First-principles data

r²SCAN predicts that CaLaAsTe [R3m, No. 160] has an enthalpy of formation of -1.83 eV atom⁻¹. MVS predicts that LiYPdSn [F-43m, No. 216] (remark: doubtful: the gap is so narrow that the bands may be inverted) has an electron effective mass m* of 0.48 m₀. WC gives PtIn2 [Fm-3m] a V/N of 22.0 Å³/atom. In the lab, it shows a volume of 21.37 Å³/atom (diffraction). PBEsol predicts that PoGa2S4 [I4/m] (+1.2% biaxial strain in the (001) plane) has a min. optical phonon freq. at Γ (imag. as negative) of 91.53 cm^-1, a mean high-frequency relative permittivity of 7.665, an orientationally averaged refractive index in the long-wavelength limit of 2.769 and a birefringence (n<sub>e</sub> − n<sub>o</sub>) of -0.372. GFN1-xTB (tight binding) predicts that Pb<sub>3</sub>HgTe<sub>4</sub> [C2/m, No. 12] has a K<sub>0</sub> of 86 GPa. HSE12s+SOC gives Ti2N [P63/mmc] (remark: without LO-TO splitting) a highest-frequency Γ mode without LO–TO splitting of 497 cm^-1. r²SCAN predicts that ScSnIO<sub>6</sub> [P312, No. 149] (+1.2% biaxial strain in the (0001) plane) has a strain-induced change in total energy of 3.071 meV/atom and a mean biaxial stress (tension positive) of 2.884 GPa. PBEsol gives NiAuAl<sub>2</sub> [P3m1, No. 156] an electronic DOS in a window of about ±0.2 eV centered on the Fermi energy of 0.427 states/eV per atom, an avg. Fermi velocity v<sub>F</sub> of 5.950 10⁵ m/s, a polycrystalline shear modulus in the Voigt-Reuss-Hill approximation of 35.18 GPa, a Young's modulus E in the Hill approximation of 96.67 GPa, an elastic stiffness c11 of 158.9 GPa and an elastic stiffness c12 of 105.6 GPa. HSE06+D3(BJ) gives In2Sb2S3Se3 [R3m] a min. optical phonon freq. at Γ (imag. as negative) of 22.84 cm^-1. HSE06 predicts that ScGaAlN3 [I4mm] (+1.5% biaxial strain in the (110) plane) has a lattice strain Δd/d<sub>0</sub> of the (110) planes of -1.164 %. OFR2 predicts that YAgNiGe<sub>2</sub> [I-4m2, No. 119] has an electronic DOS in a window of about ±0.2 eV centered on the Fermi energy of 0.416 states/eV per atom. r²SCAN predicts that HfV3N4 [I4/mmm] has an electronic DOS in a window of about ±0.2 eV centered on the Fermi energy of 0.829 states/eV per atom. LDA predicts that NaAgF6 [R-3] (-1% uniaxial strain along [1-100]) has a calculated E<sub>g</sub> of 1.12 eV. r²SCAN gives Pb3STeSe [C2/m] (remark: doubtful) a harmonic mean of the directional hole effective masses of 0.145 m₀. PET-OMat-S (machine-learned potential) gives PtPd3 [Pm-3m] (on the lattice of PtNi3) (remark: without LO-TO splitting) a highest-frequency Γ mode without LO–TO splitting of 350 cm^-1. r²SCAN gives BiGaSO<sub>6</sub> [P312, No. 149] an electron effective mass m* of 0.71 m₀.